r2SCAN run on Ge3 Te3 Y10 [P-62m] finished: d_NN(Y–Ge) = 2.97 Å, d_NN(Y–Te) = 3.00 Å, nearest-neighbour Y–Y distance = 3.03 Å
r2SCAN+rVV10 run on KNH2SeO3 [P21/c] finished: Bader volume averaged over K sites = 19.3 Å^3, Bader volume averaged over N sites = 18.3 Å^3, Bader volume averaged over H sites = 2.7 Å^3, Bader volume averaged over Se sites = 8.9 Å^3, Bader volume averaged over O sites = 17.5 Å^3
r2SCAN+U run on ScV2O6 [Cm] finished: bulk modulus K = 138 GPa
r2SCAN run on C2 S1 Y2 [C2/c] finished: C44 = 51.0 GPa, C55 = 62.9 GPa, C66 = 75.3 GPa, C15 = 3.7 GPa, C25 = -14.7 GPa, C35 = 20.1 GPa
r2SCAN run on LaCuZn [Pmma] finished: heat of formation = -0.28 eV/atom
r2SCAN+rVV10 run on Ag3 Cs1 K2 P2 [R-3m] finished: P 3p electron count per atom (filled states) = 4.4, centroid of the occupied P 3p PDOS (E_VBM = 0) = -1.57 eV
r2SCAN+U run on Ba3 Cr1 O9 Ta2 [C2/m] finished: C44 = 79.9 GPa, C55 = 70.6 GPa, C66 = 83.2 GPa, C15 = 23.2 GPa, C25 = 3.3 GPa, C35 = 25.2 GPa
r2SCAN run on Fe3VSb2(PO4)6 [P1], 121Sb Mössbauer spectrum finished: average Mössbauer isomer shift (IS) referenced to InSb = -8.02 mm/s
r2SCAN + spin-orbit coupling run on C12H13ClN2O [Pmn21] finished: hole-band spin splitting = 0.00 meV, CB spin splitting = 0.00 meV
r2SCAN shifted to the HSE06 gap run on ordered inverse spinel Zn2TiO4 finished: direct optical absorption onset E_onset at 1 μm⁻¹ = 4.35 eV, computed optical absorption onset relative to E_g = 0.19 eV, direct optical absorption onset E_onset at 10 μm⁻¹ = 4.79 eV, linear absorption coefficient (direct transitions, 589 nm) = 0.00 per μm, theoretical maximum power conversion efficiency of a 0.5 μm thick solar cell from direct absorption = 0.0 %
r2SCAN run on MgSO3 [Pnma] finished: S 3p electron count per atom (filled states) = 2.1, centroid of the occupied S 3p PDOS (E_VBM = 0) = -5.38 eV, O 2p electron count per atom (filled states) = 5.0, centroid of the occupied O 2p PDOS (E_VBM = 0) = -3.42 eV
r2SCAN run on Al6 Ba1 Rh1 [P4/mmm] finished: worst-axis ρ_0λ = 30.6 ×10⁻¹⁶ Ω m²
r2SCAN run on Co1 Cu1 Pt6 [P4/mmm] (remark: metallic, and in good metals electrons carry most of the heat) finished: bulk-to-shear modulus ratio = 2.80, longitudinal elastic wave velocity (v_l) = 4.41 km/s, S-wave velocity V_S = 2.17 km/s, average acoustic velocity = 2.43 km/s, Debye characteristic temperature = 298 K, lower limit of lattice thermal conductivity = 0.82 W m-1 K-1
r2SCAN+rVV10 run on C14H19N [P-1] finished: d_NN(H–N) = 1.01 Å, d_NN(C–H) = 1.08 Å, nearest-neighbour C–C distance = 1.39 Å
r2SCAN run on B4 Co11 Gd3 [P6/mmm] finished: heat of formation = -0.26 eV/atom
r2SCAN+rVV10 shifted to the HSE06 gap run on TlCu2TeCl8 [P-1] finished: computed optical absorption onset relative to E_g = 0.05 eV, direct optical absorption onset E_onset at 10 μm⁻¹ = 0.77 eV, linear absorption coefficient (direct transitions, 589 nm) = 1.2 per μm, theoretical maximum power conversion efficiency of a 0.5 μm thick solar cell from direct absorption = 16.5 %
r2SCAN run on Mn5 Si3 [I4/mcm] finished: volume = 12.6 A^3/atom; vs expt.: Mn5 Si3 (P63/mcm): volume 12.44 Å³/atom (diffraction)
r2SCAN run on In1 La3 Rh1 [C2/m] finished: La 5d electron count per atom (filled states) = 2.1, occupied La 5d band centre relative to E_F = -1.60 eV, La 4f electron count per atom (filled states) = 0.2, occupied La 4f band centre relative to E_F = -1.57 eV, Rh 4d electron count per atom (filled states) = 8.3, occupied Rh 4d band centre relative to E_F = -2.69 eV
HSE06 run on C12H16N2NiO8 [P-1] finished: computed bandgap energy = 4.04 eV
r2SCAN shifted to the HSE06 gap run on CaSnB2S6 [R-3] finished: n_o(589 nm) = 3.19, n (E ∥ c, λ = 589 nm) = 2.33
r2SCAN+rVV10 run on C10H12CuN6S2 [P21/c] finished: H 1s electron count per atom (filled states) = 0.7, centroid of the occupied H 1s PDOS (E_VBM = 0) = -6.38 eV, S 3p electron count per atom (filled states) = 4.3, centroid of the occupied S 3p PDOS (E_VBM = 0) = -1.90 eV
r2SCAN + spin-orbit coupling run on Ca5MgS6 [C2/m] finished: split-off energy Δ_so = 0.090 eV, hole-band spin splitting = 0.00 meV, α (VB spin splitting) = 0.00 eV Å, CB spin splitting = 0.00 meV, spin-splitting coefficient α for conduction electrons = 0.00 eV Å
r2SCAN run on Ag7 Al3 [Pmm2] finished: hyperbolic spectral bandwidth Δ(ħω) = 0.00 eV, average interband ε₂ between 800 and 2500 nm = 68
r2SCAN+rVV10 run on C15H12Br2N2 [P-1] finished: m_e* (DOS) = 3.8 mₑ, effective DOS N_c (T = 300 K) = 1.9e+20 cm^-3, ΔE to next CB = 0.19 eV, hole eff. mass = 5.6 mₑ, valence-band density-of-states effective mass = 4.7 mₑ, effective density of states in the valence band at room temperature = 2.5e+20 cm^-3